{"formula": "Be2ZnCdTe4", "sg": "#7", "xc": "TASK", "hole mass (harmonic mean over directions) [m_e]": 0.369}
{"formula": "MoNi3", "sg": "#194", "xc": "OFR2", "volume [Å³ per atom]": 11.5, "experiment": "MoNi3 (Pmmn): volume 11.90 Å³/atom (diffraction)"}
{"formula": "Pb3SeTe2", "sg": "#71", "case": "+2% biaxial strain in the (001) plane", "xc": "DFT-HSE06", "lattice constant a [Å]": 4.610, "lattice constant b [Å]": 6.549, "lattice constant c [Å]": 13.40, "density [g/cm³]": 7.844, "mean distance to the nearest neighbour [Å]": 3.179, "shortest distance from Se to its first shell of neighbours [Å]": 3.114}
{"formula": "LaAg3Si2", "sg": "#65", "xc": "PET-MAD-S 1.6 (machine-learned potential)", "bulk modulus [GPa]": 90}
{"formula": "Fe2InPb", "sg": "Imm2", "xc": "DFT-HSE06", "energy of formation [eV per atom]": 0.11}
{"formula": "Mg3BN3", "sg": "P63/mmc", "case": "+1.5% biaxial strain in the (0001) plane", "xc": "DFT-r2SCAN", "energy relative to the unstrained cell [meV/atom]": 3.753, "mean in-plane stress, positive in tension [GPa]": 3.146}
{"formula": "Hg3Se2Te", "sg": "P3m1", "case": "on the lattice of Cd3Se2Te", "xc": "DFT-r2SCAN", "mean distance to the nearest neighbour [Å]": 2.688, "mean distance from the Hg site to its 4 nearest neighbours [Å]": 2.720}
{"formula": "TeO2", "sg": "Fdd2", "case": "at 10 GPa", "xc": "DFT-r2SCAN", "lowest optical phonon at the zone centre (negative if imaginary) [cm⁻¹]": 156.7}